Computed values

Within r2SCAN, rock-salt InN (Fm-3m) (-2.4% biaxial strain in the (110) plane) is found to have a volume of 12.2 Å³/atom. In experiments on unstrained InN (P63mc), the volume is 15.39 Å³/atom (diffraction).
Within r2SCAN, YLuPAsO8 (No. 119) is found to have a volume of 12.3 Å³/atom.
Within r2SCAN, B2NP (No. 115) is found to have a volume of 8.7 Å³/atom.
CdZn3Te4 (No. 115) (under biaxial strain of +0.8% in the (001) plane) was studied in Stillinger-Weber (force field), where its volume equals 29.9 Å³/atom.
HfSTe (No. 12) was studied in vdW-DF2, where its volume equals 30.9 Å³/atom.
AlAsSiSe (No. 156) was studied in PBEsol+D3(BJ), where its volume equals 22.4 Å³/atom.
CdHg3ZnS5 (No. 160) (at 2 gigapascals) was studied in BEEF-vdW, where its volume equals 25.1 Å³/atom.
ZrS2 (zirconium(IV) sulfide) (No. 166) (under biaxial strain of +1% in the (0001) plane) was studied in rev-vdW-DF2, where its volume equals 23.2 Å³/atom.
Within PET-OMAD-S (machine-learned potential), In3AlP4 (No. 160) is found to have a volume of 24.1 Å³/atom.
VMnIrNi (No. 47) (-2% axial strain in the [100] direction) was studied in r2SCAN (remark: doubtful), where its volume equals 12.7 Å³/atom.
Al5N2PAs2 (No. 160) (at 8 gigapascals) was studied in PET-OMAD-S+D3(BJ) (machine-learned potential), where its volume equals 15.3 Å³/atom.
Within SevenNet-l3i5 (machine-learned potential), Cd2Hg3Te5 (No. 160) (under biaxial strain of -2% in the (0001) plane) is found to have a volume of 35.8 Å³/atom.
Within r2SCAN, Tl2MnCl5Br (No. 107) is found to have a volume of 26.6 Å³/atom.
InSc (P4/mmm) was studied in HSE06, where its volume equals 22.4 Å³/atom.
Within PBEsol, TaSi (No. 62) is found to have a volume of 15.0 Å³/atom.
ZrGe (zirconium monogermanide) (No. 63) was studied in PBEsol, where its volume equals 18.3 Å³/atom.
Mg2V2O7 (P-1) was studied in r2SCAN, where its volume equals 12.1 Å³/atom. As measured, Mg2V2O7 (P-1) has a volume of 12.13 Å³/atom (diffraction).
Ga2AlP2Sb (P3m1) was studied in PET-MAD-S 1.6 (machine-learned potential), where its volume equals 23.0 Å³/atom.
Within PBEsol, B2 RhMg is found to have a volume of 14.7 Å³/atom. In the lab, it shows a volume of 14.88 Å³/atom (diffraction).
LiIrS2 (R-3m) was studied in WC, where its volume equals 15.8 Å³/atom.
InBiO4 (No. 13) (under biaxial strain of +3% in the (001) plane) was studied in LDA, where its volume equals 13.3 Å³/atom.
Within rev-vdW-DF2, SrRhAl4Si2 (No. 123) is found to have a volume of 18.5 Å³/atom.
Within PBEsol, Au2HgSiS2Se2 (No. 42) is found to have a volume of 23.1 Å³/atom.
Within MACE-MPA-0 (machine-learned potential), CaBi2ZrO6 (No. 148) is found to have a volume of 15.9 Å³/atom.